GGA-PBEsol run on SrGd2Al2O7 [I4/mmm], neutral O vacancy (site 1 of 3), 48-atom cell finished: calculated widest DOS gap near the Fermi level EF = 2.258 eV, calculated E_LUMO − E_HOMO = 0.000 eV
DD-r²SCANH run on SnHfGe2O7 [C2, monoclinic], F_i[0] defect, supercell of 33 atoms (remark: doubtful) finished: calculated widest DOS gap near the Fermi level EF = 2.360 eV
vdW-DF2 run on Sr3CaSn4O12 [Pm, monoclinic], V_O[0] defect (site 3 of 8), supercell of 40 atoms (remark: doubtful) finished: calculated widest DOS gap near the Fermi level EF = 1.104 eV
r²SCAN run on LaVO4 [P21/c] finished: calculated widest DOS gap near the Fermi level EF = 3.938 eV, calculated E_LUMO − E_HOMO = 3.938 eV; vs observed: band gap = 3.4 eV (monoclinic monazite, powder, 300 K, diffuse reflectance)
HSE run on stannite Cu2CdSiTe4 [I-42m, tetragonal], Ga_Cu defect, 1 in every 8 substituted (remark: doubtful) finished: calculated widest DOS gap near the Fermi level EF = 0.666 eV, total spin magnetic moment of the cell = 0.000 μ_B
r²SCAN run on Cu2ZnI4 [I-42m] finished: calculated widest DOS gap near the Fermi level EF = 2.132 eV, calculated E_LUMO − E_HOMO = 2.132 eV; vs observed: Cu2ZnI4 (I-42m): band gap = 3.1 eV (film, optical absorption)
r²SCAN run on La2ZrO5 [Cmcm, orthorhombic] finished: calculated widest DOS gap near the Fermi level EF = 4.043 eV, calculated E_LUMO − E_HOMO = 4.043 eV
DD-RSH-CAM run on MgAgAs-type TiPtGe finished: calculated widest DOS gap near the Fermi level EF = 1.339 eV, calculated E_LUMO − E_HOMO = 1.339 eV
r²SCAN+D4 run on In7GaTe3Se5 [P3m1, trigonal] finished: calculated widest DOS gap near the Fermi level EF = 0.397 eV, calculated E_LUMO − E_HOMO = 0.397 eV
DSH run on CaV2O5 [Pmmn, orthorhombic], Al_V defect, 1 in every 8 substituted (remark: doubtful) finished: calculated widest DOS gap near the Fermi level EF = 3.716 eV
sX-LDA run on In2GaN3 [C2221, orthorhombic], V_Ga[0] defect, supercell of 24 atoms finished: calculated widest DOS gap near the Fermi level EF = 0.247 eV, calculated E_LUMO − E_HOMO = 0.247 eV, total spin magnetic moment of the cell = 3 μ_B, largest local spin magnetic moment μ_spin = 0.736 μ_B
GGA-PBEsol run on CoPtF6 [R-3, rhombohedral] finished: calculated widest DOS gap near the Fermi level EF = 0.364 eV, calculated E_LUMO − E_HOMO = 0.364 eV
HSE run on NaLiZnO2 [P3m1, trigonal], Mg_Na defect, 1 in every 9 substituted finished: calculated widest DOS gap near the Fermi level EF = 3.133 eV, calculated E_LUMO − E_HOMO = 0.000 eV
HSEsol run on BSe, 2D sheet finished: calculated widest DOS gap near the Fermi level EF = 3.786 eV, calculated E_LUMO − E_HOMO = 3.786 eV
HSE run on La5YO9 [P31m, trigonal], Sr_La defect (7-fold site), 1 in every 10 substituted finished: calculated widest DOS gap near the Fermi level EF = 5.027 eV, calculated E_LUMO − E_HOMO = 0.000 eV, total spin magnetic moment of the cell = 1 μ_B, largest local spin magnetic moment μ_spin = 0.153 μ_B
MS-B86bl run on BeCd3O4 [Pmn21] finished: calculated widest DOS gap near the Fermi level EF = 0.678 eV, calculated E_LUMO − E_HOMO = 0.678 eV
HSE run on InGaS3 [P61, hexagonal], Zn_Ga defect, 1 in every 6 substituted finished: calculated widest DOS gap near the Fermi level EF = 2.970 eV, calculated E_LUMO − E_HOMO = 0.000 eV; vs observed: undoped InGaS3 (P61): band gap = 2.73 eV (imaging spectroscopic ellipsometry)
DD-r²SCANH run on ilmenite CdSnO3 finished: calculated widest DOS gap near the Fermi level EF = 3.733 eV, calculated E_LUMO − E_HOMO = 3.733 eV; vs observed: band gap = 3.07 eV (ilmenite)
HSE run on In2AlP3 [C2221, orthorhombic], In_Al[0] defect, supercell of 24 atoms finished: calculated widest DOS gap near the Fermi level EF = 2.119 eV, calculated E_LUMO − E_HOMO = 2.119 eV
DD-r²SCANH run on In2Ge2O7 [Fd-3m], Y substituting for In, 1 in 8 finished: calculated widest DOS gap near the Fermi level EF = 4.290 eV, calculated E_LUMO − E_HOMO = 4.290 eV; vs observed: undoped In2Ge2O7 (C2/m): band gap = 4.43 eV
HSE run on YAgSeTe [Cmm2], neutral Ag-on-Y antisite (next to 4 Se and 2 Te), 32-atom cell finished: calculated widest DOS gap near the Fermi level EF = 1.225 eV, calculated E_LUMO − E_HOMO = 0.000 eV
GGA-PBEsol run on Si5C7 [Pm], neutral Si vacancy (site 4 of 5), 24-atom cell finished: calculated widest DOS gap near the Fermi level EF = 0.851 eV, calculated E_LUMO − E_HOMO = 0.851 eV
HSE run on Cs2MnSnTe4 [P-1, triclinic], Cu_Mn defect, 1 in every 4 substituted (remark: doubtful: the moment doesn't fit the electron count, so bands are partly filled on this k-mesh) finished: calculated widest DOS gap near the Fermi level EF = 1.249 eV, calculated E_LUMO − E_HOMO = 0.000 eV, total spin magnetic moment of the cell = 15 μ_B, largest local spin magnetic moment μ_spin = 4.602 μ_B
HSE06+D3(BJ) run on CdHg2S3 [C2, monoclinic], Bi_Hg defect, 1 in every 8 substituted finished: calculated widest DOS gap near the Fermi level EF = 1.286 eV, calculated E_LUMO − E_HOMO = 0.000 eV